Simulation summary

Q: What does HSE06+D3 give for δ-GaSe (P63mc) (-1.2% uniaxial strain along [1-100])?
A: The computed band-gap energy is 2.02 eV.
When GaSe (P63mc) is measured, the band gap is 3.0 eV (film, 2 layers, 77 K, scanning tunnelling spectroscopy).

Task: estimate the GGA-PBEsol result for Li$_2$PbGeS$_3$Se (Cmm2, no. 35) (ordering with Cm symmetry, 44% of pairs unlike) (remark: doubtful: it relaxed to a cell whose proportions differ from the given one's by over 8%).
Answer: effective mass of electrons 0.44 m0

Task: estimate the r²SCAN result for CaV$_2$O$_6$ (calcium metavanadate) (C2/m, no. 12) (under biaxial strain of -2.4% in the (001) plane).
Answer: mean atomic volume 13.8 Å^3/atom

Task: estimate the PET-OMat-S+D3(BJ) (machine-learned potential) result for RbTaI6 (C2/m).
Answer: heat of formation -1.01 eV/atom